Simulation summary

monoclinic GeO4Si in P21 was studied in HSE06@PBE, where its calculated minimum vertical band gap equals 6.404 eV.
cubic Mn4PdZn3 in Im-3m was studied in DFT-LDA, where its magnetic moment per atom equals 0.00 μ_B/atom.
hexagonal CGeSi2 in P-6m2 was studied in rVV10, where its calculated band gap E_g equals 0.00 eV.
Within GGA-PBE, a freestanding sheet of CaI2 (calcium iodide) is found to have a CBM depth below vacuum of 2.62 eV.
Within PET-OMat-S (machine-learned potential), orthorhombic GeNiPtSi in Pmn21 is found to have an E_f of -0.44 eV atom⁻¹.
Within optB88-vdW, ZrBr3 in P63/mcm (+2.4% biaxial strain in the (11-20) plane) (remark: doubtful) is found to have a DOS within ~0.2 eV of E_F of 0.436 states/eV per atom.
α-cristobalite GeO2 in P41212 (+2.4% biaxial strain in the (001) plane) was studied in PBE+D3(BJ), where its ΔE vs. the undeformed cell equals 2.095 meV per atom and its average in-plane normal stress (+ tensile, − compressive) equals 1.000 GPa.
Within r2SCAN meta-GGA, monoclinic Cd2MgSe3 in P21 (+1% uniaxial strain along [010], other dimensions held) is found to have a m_h* (harmonic average over directions) of 0.417 m₀, a ΔE vs. the undeformed cell of 0.621 meV per atom and a uniaxial stress σ (positive in tension) of 0.712 GPa.
Within PET-MAD-S 1.6 (machine-learned potential), Hf4WN5 in I4/mmm is found to have an average volume per atom of 11.3 A^3/atom.
Within GGA-PBEsol, orthorhombic HgInO in Cmme is found to have a DOS within ~0.4 eV of E_F of 0.416 states/eV per atom.
Within DFT-LDA, cubic Li2MgPb in Fm-3m is found to have an E_f of -0.34 eV atom⁻¹.
Si2CN4 in Aea2 (+1% biaxial strain in the (001) plane) was studied in GFN1-xTB (tight binding), where its ΔE vs. the undeformed cell equals 2.881 meV per atom and its average in-plane normal stress (+ tensile, − compressive) equals 3.211 GPa.
cubic perovskite lead metastannate (at 9 GPa) was studied in GGA-PBE (remark: doubtful), where its m_h* (harmonic average over directions) equals 1.412 m₀.
orthorhombic HfO4Sn in Cmmm (-2.25% biaxial strain in the (001) plane, other dimensions held) was studied in GGA-PBEsol, where its calculated band gap E_g equals 2.62 eV.
rhombohedral Bi2CdTi in R3m was studied in PW91, where its average volume per atom equals 30.1 A^3/atom.
Experimentally, FeSi (P213) has a bulk modulus of 178 GPa (X-ray diffraction in a diamond anvil cell). Within LAK, naquite (iron monosilicide) is found to have an incompressibility of 243 GPa.